Simulation summary

MACE-MPA-0 (machine-learned potential) gives Al₂PAs [#156] (+2% isotropic strain within the (0001) plane) an average volume per atom of 22.7 Å³/atom.
PBE+U gives Gd₆Cu₁₆Ge₇ [#225] an average volume per atom of 16.4 Å³/atom.
Measurements on CaTiO3 (Pnma) find a volume of 11.17 Å³/atom (298 K, diffraction). MACE-MPA-0 (machine-learned potential) predicts that calcium titanium trioxide (CaTiO₃) [#160] has an average volume per atom of 12.0 Å³/atom.
PBE+U predicts that Gd2CuAl12 [P4/nbm] has an average volume per atom of 19.3 Å³/atom.
WC predicts that HTlO₂ [#205] has an average volume per atom of 10.6 Å³/atom.
Experiment gives unstrained SiC (24-layer polytype, R3m) a volume of 10.37 Å³/atom (diffraction). Tersoff (force field) predicts that 24R-carborundum [#160] (+1.5% [0001] uniaxial strain) has an average volume per atom of 9.9 Å³/atom.
EAM (force field) gives WCo₃PtNi₃ [#115] an average volume per atom of 11.8 Å³/atom.
LDA predicts that Ge₄SnS₃Te₂ [#107] has an average volume per atom of 22.8 Å³/atom.
PBE+D3 predicts that CuBiO₂ [#156] (4 GPa) has an average volume per atom of 16.1 Å³/atom.
PBEsol gives MgLa2BiO6 [R-3] (at 12 GPa) an average volume per atom of 12.8 Å³/atom.
In experiments on unstrained As2Se3 (C2/m), the volume is 23.13 Å³/atom (diffraction). PBE+D3(BJ) predicts that As2Se3 [C2/m] (+2% biaxial strain in the (100) plane) has an average volume per atom of 23.6 Å³/atom.
PBE+D3(BJ) gives TiMoS₄ [#187] (+0.75% [11̄00] uniaxial strain) an average volume per atom of 17.8 Å³/atom.
Measurements on TaV2 (Fd-3m) find a volume of 15.29 Å³/atom (diffraction). PBEsol predicts that C15 Laves phase TaV₂ has an average volume per atom of 14.6 Å³/atom.
MACE-MPA-0 (machine-learned potential) predicts that HgZn3S4 [P3m1] has an average volume per atom of 21.8 Å³/atom.
SevenNet-l3i5 (machine-learned potential) predicts that FeCo₂Ni [#139] has an average volume per atom of 10.6 Å³/atom.
Stillinger-Weber (force field) predicts that CdZnS₂ [#31] has an average volume per atom of 22.2 Å³/atom.
In experiments on Ag2Te (P21/c), the volume is 22.56 Å³/atom (297 K, diffraction). PBEsol gives β-Ag2Te [P21/c] an average volume per atom of 21.8 Å³/atom.
PBE gives Na₄Au₂SbAs [#38] (+1.5% isotropic strain within the (100) plane) an average volume per atom of 25.4 Å³/atom.
rigid-ion Morse (force field) predicts that ZrTi₃O₈ [#115] (12 GPa) has an average volume per atom of 11.5 Å³/atom.
PBE predicts that Ca₂ZrTiO₆ [#123] has an average volume per atom of 13.0 Å³/atom.
PET-MAD-S 1.6 (machine-learned potential) gives Ge₃Si₃C [#8] an average volume per atom of 18.0 Å³/atom.
MACE-MPA-0 (machine-learned potential) predicts that CdHg₂Te₃ [#44] (+1.2% isotropic strain within the (001) plane) has an average volume per atom of 37.2 Å³/atom.
r²SCAN+D3(BJ) predicts that BiGaSe₂Te [#160] has an average volume per atom of 26.8 Å³/atom.
Stillinger-Weber (force field) predicts that Cd₄HgS₅ [#156] (+1.6% [0001] uniaxial strain) has an average volume per atom of 25.1 Å³/atom.